DFT results

GeSiO4 (space group Cmmm)
functional: r2SCANh
calculated lowest direct band-gap energy E<sub>dir</sub>: 4.988 eV

LiIrSe2 (space group R-3m), +3% biaxial strain in the (11-20) plane
functional: HSE
calculated lowest direct band-gap energy E<sub>dir</sub>: 1.856 eV

YFI<sub>2</sub> (space group P6<sub>3</sub>/mmc, hexagonal), biaxially strained by -3% in the (11-20) plane
functional: vdW-DF
calculated lowest direct band-gap energy E<sub>dir</sub>: 2.619 eV

Mg2Cd2Hg2TeS5 (space group C2)
functional: r²SCAN
calculated lowest direct band-gap energy E<sub>dir</sub>: 1.123 eV

K<sub>2</sub>Ca<sub>2</sub>BiAs (space group P4mm, tetragonal), biaxially strained by +1.5% in the (001) plane
functional: GGA-PBEsol
calculated lowest direct band-gap energy E<sub>dir</sub>: 1.079 eV

SrHfO<sub>3</sub> (space group Cmcm, orthorhombic), biaxially strained by -1.5% in the (001) plane
functional: r2SCAN-L
calculated lowest direct band-gap energy E<sub>dir</sub>: 3.548 eV
experiment: SrHfO3 (Pnma): band gap 6.1 eV (film, spectroscopic ellipsometry)

CdZn3TeSSe2 (space group Amm2)
functional: HISS+SOC
calculated lowest direct band-gap energy E<sub>dir</sub>: 1.169 eV

MgHg2Te3 (space group P3m1)
functional: M06
calculated lowest direct band-gap energy E<sub>dir</sub>: 1.172 eV

LaYO<sub>4</sub> (space group Cm, monoclinic), at the lattice parameters of LuYO<sub>4</sub>
functional: HSE
calculated lowest direct band-gap energy E<sub>dir</sub>: 5.758 eV

GaAlAsSb (space group Pmm2, orthorhombic), biaxially strained by -2.4% in the (001) plane
functional: rSCAN
calculated lowest direct band-gap energy E<sub>dir</sub>: 0.684 eV

Sr<sub>3</sub>Cu<sub>2</sub>Mg<sub>2</sub>P<sub>4</sub> (space group P-3m1, trigonal)
functional: r²SCAN
calculated lowest direct band-gap energy E<sub>dir</sub>: 1.325 eV

YCuSnSe<sub>2</sub>S (space group Cc, monoclinic), biaxially strained by +2.4% in the (100) plane
functional: HSE
calculated lowest direct band-gap energy E<sub>dir</sub>: 2.172 eV

Al3InS6 (space group Cm), +1% biaxial strain in the (001) plane
functional: CAM-B3LYP
calculated lowest direct band-gap energy E<sub>dir</sub>: 6.287 eV

Ga<sub>4</sub>AlPAs<sub>4</sub> (space group R3m, rhombohedral), biaxially strained by -2.25% in the (0001) plane
functional: r²SCAN
calculated lowest direct band-gap energy E<sub>dir</sub>: 1.393 eV

CsHF (space group C2/m, monoclinic)
functional: HSE
calculated lowest direct band-gap energy E<sub>dir</sub>: 7.383 eV

K<sub>2</sub>CdSnBr<sub>6</sub> (space group R3, rhombohedral)
functional: evGW0@r2SCAN
calculated lowest direct band-gap energy E<sub>dir</sub>: 3.970 eV